According to r2SCAN meta-GGA, rhombohedral perovskite LaMnO<sub>3</sub> has a largest atomic moment of 3.39 μB, a magnetisation of 0.78 T, a size of the spin polarisation at Fermi level of 100 % and a lead of parallel spins over the best other order of 51 meV per magnetic atom. Experiment gives LaMnO3 (Pnma) an ordered moment of 3.7 μB (for Mn).
At the DFT (PBE) level, trigonal Mg2 Ni3 Sb3 V1 (space group P3m1, #156) shows a largest atomic moment of 1.18 μB, a magnetisation of 0.00 T, a size of the spin polarisation at Fermi level of 0.0 % and a lead of parallel spins over the best other order of -22 meV per magnetic atom.
At the r2SCAN+U level, monoclinic F3 Mn1 (space group C2/c, #15) shows a largest atomic moment of 3.30 μB, a magnetisation of 0.93 T and a lead of parallel spins over the best other order of 8 meV per magnetic atom. As measured, it has an ordered moment of 4 μB (monoclinic, for Mn, neutron diffraction).
According to r2SCAN+rVV10, trigonal Eu2 N1 O3 P1 (space group P-3m1, #164) has a largest atomic moment of 6.83 μB, a magnetisation of 1.64 T, a size of the spin polarisation at Fermi level of 100 % and a lead of parallel spins over the best other order of 5 meV per magnetic atom.
At the r2SCAN+U level, triclinic Cr3 O5 (space group P-1, #2) shows a largest atomic moment of 2.32 μB, a magnetisation of 0.00 T and a lead of parallel spins over the best other order of -6.6 meV per magnetic atom.
According to r2SCAN+U, orthorhombic Cl4 K1 Mn1 (space group Aea2, #41) (remark: the magnetic order is undecided) has a largest atomic moment of 3.75 μB, a magnetisation of 0.25 T and a lead of parallel spins over the best other order of 0.0 meV per magnetic atom.
At the r2SCAN meta-GGA level, tetragonal Mn1 Ni1 O5 Sr2 (space group P4/mmm, #123) shows a largest atomic moment of 2.39 μB and a magnetisation of 0.00 T.
According to r2SCAN meta-GGA, monoclinic Eu1 I6 K2 Sn1 (space group C2, #5) has a largest atomic moment of 6.94 μB, a magnetisation of 0.17 T and a lead of parallel spins over the best other order of 0.0 meV per magnetic atom.
According to r2SCAN+U, BeCoF5 (space group C2/c) has a largest atomic moment of 3.17 μB, a magnetisation of 0.00 T and a lead of parallel spins over the best other order of -45.4 meV per magnetic atom.
According to r2SCAN+rVV10, tetragonal Cr1 Mn1 O4 (space group I4<sub>1</sub>md, #109) has a largest atomic moment of 2.52 μB, a magnetisation of 1.05 T, a size of the spin polarisation at Fermi level of 100 % and a lead of parallel spins over the best other order of 11 meV per magnetic atom. As measured, Mn0.5Cr0.5O2 (alloy, orthorhombically distorted rutile, CaCl2 type, Pnnm) has a saturation moment per atom of 0.107 μB.
According to DFT (PBE), rhombohedral Co3 La2 Mn1 (space group R-3m, #166) has a largest atomic moment of 2.70 μB, a magnetisation of 0.44 T, a size of the spin polarisation at Fermi level of 34 % and a lead of parallel spins over the best other order of 3 meV per magnetic atom.
At the r2SCAN meta-GGA level, tetragonal As2 La1 Mn2 (space group I4/mmm, #139) shows a largest atomic moment of 3.77 μB, a magnetisation of 0.00 T, a size of the spin polarisation at Fermi level of 0.0 % and a lead of parallel spins over the best other order of -240 meV per magnetic atom.
According to r2SCAN+U, monoclinic Ag1 F8 W1 (space group P2<sub>1</sub>, #4) has a largest atomic moment of 0.40 μB, a magnetisation of 0.00 T and a lead of parallel spins over the best other order of -49 meV per magnetic atom.
According to r2SCAN meta-GGA, rhombohedral Cr3 Cu2 Sb1 Se8 (space group R-3m, #166) has a largest atomic moment of 2.89 μB, a magnetisation of 0.33 T, a size of the spin polarisation at Fermi level of 10 % and a lead of parallel spins over the best other order of 4 meV per magnetic atom.
According to DFT (PBE), orthorhombic Cr1 Li1 Mn1 S4 (space group Imma, #74) has a largest atomic moment of 2.93 μB, a magnetisation of 0.56 T, a size of the spin polarisation at Fermi level of 28 % and a lead of parallel spins over the best other order of 2 meV per magnetic atom.
According to r2SCAN meta-GGA, Mn4FeRu (space group Cmmm) (remark: the magnetic order is undecided) has a largest atomic moment of 3.66 μB, a magnetisation of 0.00 T, a size of the spin polarisation at Fermi level of 0.0 % and a lead of parallel spins over the best other order of -267 meV per magnetic atom.
At the r2SCAN meta-GGA level, La2MnGaO6 (space group C2/m) shows a largest atomic moment of 3.23 μB, a magnetisation of 0.00 T and a lead of parallel spins over the best other order of -2 meV per magnetic atom.
At the r2SCAN meta-GGA level, tetragonal Ga1 Pd2 V1 (space group I4/mmm, #139) shows a largest atomic moment of 2.04 μB, a magnetisation of 0.00 T, a size of the spin polarisation at Fermi level of 0.0 % and a lead of parallel spins over the best other order of -61 meV per magnetic atom.
According to r2SCAN+U, triclinic Ag1 Cr1 F5 (space group P-1, #2) has a largest atomic moment of 2.28 μB and a magnetisation of 0.00 T.
According to r2SCAN meta-GGA, tetragonal Ba1 Co1 O5 Sr2 (space group I4/mcm, #140) has a largest atomic moment of 2.90 μB, a magnetisation of 0.00 T and a lead of parallel spins over the best other order of -8 meV per magnetic atom.
At the r2SCAN meta-GGA level, rhombohedral F6 Pd1 Ru1 (space group R-3, #148) shows a largest atomic moment of 1.34 μB and a magnetisation of 0.00 T.
According to r2SCAN meta-GGA, rhombohedral Li1 O6 Ti2 V2 (space group R-3, #148) (remark: the magnetic order is undecided) has a largest atomic moment of 1.91 μB and a magnetisation of 0.00 T.
At the r2SCAN+U level, triclinic Mn7 O12 (space group P-1, #2) shows a largest atomic moment of 4.10 μB, a magnetisation of 1.41 T and a lead of parallel spins over the best other order of 1 meV per magnetic atom.
According to r2SCAN+U, tetragonal Cu1 Mn1 O2 (space group P4<sub>2</sub>/mmc, #131) has a largest atomic moment of 3.90 μB, a magnetisation of 0.97 T and a lead of parallel spins over the best other order of 89 meV per magnetic atom. When Cu1 Mn1 O2 (triclinic low-temperature crednerite (C-1 setting), P-1) is measured, the ordered moment is 3.03 μB (for Mn, 4 K, neutron powder diffraction).
At the r2SCAN+U level, Cd2FeSbO6 (space group R3) shows a largest atomic moment of 3.99 μB, a magnetisation of 0.00 T and a lead of parallel spins over the best other order of -6 meV per magnetic atom.
At the r2SCAN+U level, monoclinic F7 Fe1 Tc1 (space group Cm, #8) shows a largest atomic moment of 3.85 μB, a magnetisation of 0.19 T and a lead of parallel spins over the best other order of -46.9 meV per magnetic atom.
According to r2SCAN+U, orthorhombic F7 Mn1 Np1 (space group Imma, #74) has a largest atomic moment of 3.89 μB, a magnetisation of 0.48 T, a size of the spin polarisation at Fermi level of 100 % and a lead of parallel spins over the best other order of 9 meV per magnetic atom.
According to r2SCAN+U, tetragonal Be1 F4 Mn1 (space group I-42m, #121) has a largest atomic moment of 4.33 μB, a magnetisation of 0.00 T and a lead of parallel spins over the best other order of -10 meV per magnetic atom.
At the r2SCAN meta-GGA level, tetragonal Ag5 As2 O8 (space group P-4, #81) shows a largest atomic moment of 0.19 μB, a magnetisation of 0.05 T, a size of the spin polarisation at Fermi level of 65 % and a lead of parallel spins over the best other order of 9 meV per magnetic atom.
According to DFT (PBE), orthorhombic Mn1 Rb2 Se2 (space group Ibam, #72) has a largest atomic moment of 3.97 μB, a magnetisation of 0.00 T and a lead of parallel spins over the best other order of -214 meV per magnetic atom.
At the r2SCAN meta-GGA level, triclinic Ag2 F6 Na1 (space group P1, #1) shows a largest atomic moment of 0.29 μB, a magnetisation of 0.04 T, a size of the spin polarisation at Fermi level of 17 % and a lead of parallel spins over the best other order of 12 meV per magnetic atom.
According to PBE+U, ilmenite NiMnO3 (space group R-3) has a largest atomic moment of 2.70 μB, a magnetisation of 0.23 T and a lead of parallel spins over the best other order of -27 meV per magnetic atom. When NiMnO3 (R-3) is measured, the ordered moment is 2.2 μB (for Mn, neutron diffraction) and the saturation magnetisation is 0.126 T (ilmenite, 298 K).